First-principles data

ordered Ba₀.₇₅Sr₀.₂₅Ag₂SiS₄ in P4̄2m by r2SCAN+rVV10 -> density 4.62 g/cm³, energy above competing phases 1 meV/atom, cohesive energy 4.25 eV/atom
Be2GaAl3O8 in P21/c by r2SCAN -> formation energy -2.99 eV per atom
NiPt6Al in Fm-3m, (111) surface by r2SCAN -> adsorption energy of whole H2O in r2SCAN -0.51 eV
TlMg₄Te₃₀O₆₅ in R3, no spin by r2SCAN -> volume 14.7 Å³ per atom
Tl₅GaS₄ in Pmmn by r2SCAN+rVV10 -> net magnetic moment 0.00 μB per atom
Ti₄Pt₁₃Au₃(0001) surface in P3̄m1 by r2SCAN -> work function 5.07 eV
LiZnN in Pnma by r2SCAN -> formation energy -0.35 eV per atom [lab value: LiZnN (F-43m): formation enthalpy -137 kJ/mol (powder, high-temperature oxide melt drop solution calorimetry)]
Be5Ge2Si3N10 in I-4 by r2SCAN -> volume 8.7 Å³ per atom